{"formula": "spinel ZnMn2O4", "xc": "r²SCAN+rVV10", "spin moment of Mn [μB]": 3.23}
{"formula": "galaxite (MnAl2O4)", "expt.": "ordered moment = 3.7 μB (spinel, for Mn, neutron diffraction)", "xc": "PBE+U", "spin moment of Mn [μB]": 4.03}
{"formula": "Heusler Mn2VAl", "sg": "Fm-3m", "expt.": "ordered moment = 1.5 μB (L21, for Mn, 298 K, neutron powder diffraction), ordered moment = 0.9 μB (for V, by neutron diffraction)", "xc": "vdW-DF3-opt2", "spin moment of Mn [μB]": 1.31, "spin moment of V [μB]": 0.65}
{"formula": "MnPS3", "sg": "C2/m, no. 12", "expt.": "ordered moment = 4.43 μB (monoclinic layered, antiferromagnetic, for Mn, neutron powder diffraction)", "xc": "B3LYP", "remark": "it relaxed far from the starting structure", "spin moment of Mn [μB]": 4.46}
{"formula": "wolframite-type MnMoO4", "xc": "B3LYP", "spin moment of Mn [μB]": 4.13}
{"formula": "tetragonal Mn2B", "sg": "I4/mcm", "xc": "vdW-DF-cx", "spin moment of Mn [μB]": 0.80, "spin moment of B [μB]": 0.00}
{"formula": "Mn3Al2Si3O12", "sg": "Ia-3d", "xc": "optB86b-vdW", "spin moment of Mn [μB]": 4.25}
{"formula": "rhodochrosite (MnCO3)", "sg": "R-3c", "expt.": "ordered moment = 5 μB (calcite, for Mn)", "xc": "r²SCAN+rVV10", "spin moment of Mn [μB]": 4.25}